Computed values

BLYP run on δ-Ni2Si (remark: it relaxed far from the starting structure) finished: atomic volume = 12.0 Å³ per atom; vs experimental value: volume 10.87 Å³/atom (diffraction)